Simulation summary

According to rigid-ion Morse (force field), SrCaZr2O6 (I-42m, No. 121) has a lowest optical-branch frequency at the BZ center (negative for an imaginary mode) of -119.9 cm-1.

According to LDA, In2PSb (Cm, No. 8) (-1% biaxial strain in the (001) plane) has a longest center-to-vertex distance in the P coordination polyhedron of 2.770 Å and a strain component in the direction normal to (001) of 1.056 %.

At the GGA-PBEsol level, SnSiGe2 (P31m, No. 157) (-3% biaxial strain in the (0001) plane) shows a near-Fermi-level density of states (DOS, window half-width ≈ 0.4 eV) of 0.116 states/eV per atom, an energy difference ΔE with respect to the unstrained lattice of 21.50 meV per atom and a mean in-plane stress σ∥ (positive = tensile) of -4.760 GPa.

According to HSE, TaNbO5 (Cmmm, No. 65) has a calculated energy band gap of 2.69 eV.

At the LDA level, CoPd2NiGe4 (Pm, No. 6) shows an E_f of -0.40 eV atom⁻¹.

At the PET-MAD-S 1.6 (machine-learned potential) level, La2Ru6SiGe3 (P-6m2) (-2.4% biaxial strain in the (0001) plane) shows an atomic volume of 16.9 Å3/atom.

According to RPBE, GaAlP2 (P3m1) has an atomic volume of 21.6 Å3/atom.

At the PBE0 level, Ba2HfTiO6 (Fm-3m, No. 225) (remark: doubtful: the cells may differ in a second way, such as a distortion that only some of them made, so their differences needn't come from the stated change) shows a calculated energy band gap of 4.71 eV. Experimentally, BaHf0.5Ti0.5O3 (alloy, amorphous) has an optical gap of 4.6 eV (film, direct allowed transition fit, spectroscopic ellipsometry).

According to RPBE, In3AlN4 (Cm, No. 8) has a directional harmonic mean hole mass ⟨1/mh*⟩⁻¹ of 0.167 m₀.

At the PET-OMAD-S (machine-learned potential) level, NiAs-type MoN (P6_3/mmc, No. 194) (+1.5% biaxial strain in the (11-20) plane) shows an atomic volume of 10.0 Å3/atom. Experimentally, unstrained MoN (P63mc) has a volume of 10.01 Å³/atom (diffraction).

At the rev-vdW-DF2 level, PtSeTe (P3m1, No. 156) (-2.4% biaxial strain in the (10-10) plane) shows a near-Fermi-level density of states (DOS, window half-width ≈ 0.2 eV) of 0.348 states/eV per atom, an energy difference ΔE with respect to the unstrained lattice of 9.666 meV per atom and a mean in-plane stress σ∥ (positive = tensile) of -2.926 GPa.

At the PET-OMat-S (machine-learned potential) level, MgZnO2 (P3m1, No. 156) (+1.6% uniaxial strain along [0001]) shows an atomic volume of 12.4 Å3/atom.

At the GGA-PBEsol level, SnZnO2 (R-3m, No. 166) shows an atomic volume of 12.4 Å3/atom.

At the GGA-PBEsol level, NbMoPt6 (P-6m2) (-2% uniaxial strain along [0001]) shows a near-Fermi-level density of states (DOS, window half-width ≈ 0.2 eV) of 0.640 states/eV per atom, an energy difference ΔE with respect to the unstrained lattice of 7.301 meV per atom and a longitudinal stress in uniaxial tension (+) or compression (−) of -7.442 GPa.

At the LDA level, SrCd2S3 (Cmmm, No. 65) shows a calculated energy band gap of 0.00 eV.

At the LDA (VWN) level, VGeSi (I4mm, No. 107) (on the lattice of WGeSi) shows a near-Fermi-level density of states (DOS, window half-width ≈ 0.2 eV) of 0.449 states/eV per atom and a mean carrier speed at the Fermi energy of 4.709 10⁵ m/s.

At the MACE-MPA-0 (machine-learned potential) level, ScCu2InO4 (P-3m1, No. 164) shows a C44 of 15.24 GPa, a Hill-averaged Poisson ratio of 0.366, a polycrystalline longitudinal sound velocity of 5.684 km/s, a vt (polycrystal) of 2.611 km/s and a Debye temperature derived from elastic moduli of 365.8 K.

According to LDA, a sheet of MoSe2 has a directional harmonic mean hole mass ⟨1/mh*⟩⁻¹ of 0.615 m₀.

At the PET-OMat-S (machine-learned potential) level, Zr2CrB2 (P4/mbm, No. 127) (remark: not the ground state) shows an E_f of -0.50 eV atom⁻¹.

According to revPBE, SrSnS3 (Amm2) has a near-Fermi-level density of states (DOS, window half-width ≈ 0.2 eV) of 0.275 states/eV per atom.

According to GGA-PBE, RuCo2Si6 (P-3m1) has a near-Fermi-level density of states (DOS, window half-width ≈ 0.2 eV) of 0.335 states/eV per atom.

At the GGA-PBEsol level, AgI (Fm-3m) (-0.8% biaxial strain in the (001) plane) shows an atomic volume of 26.6 Å3/atom. Experiment gives unstrained AgI (P6mm) a volume of 34.45 Å³/atom (diffraction).

According to r²SCAN, Cd3Al2Ge3C2 (P-6m2, No. 187) (at 3 GPa) has an atomic volume of 18.3 Å3/atom.

At the GGA-PBE level, Sc2InN3 (P-3m1, No. 164) (-2.4% biaxial strain in the (0001) plane) shows a lowest optical-branch frequency at the BZ center (negative for an imaginary mode) of 120.7 cm-1.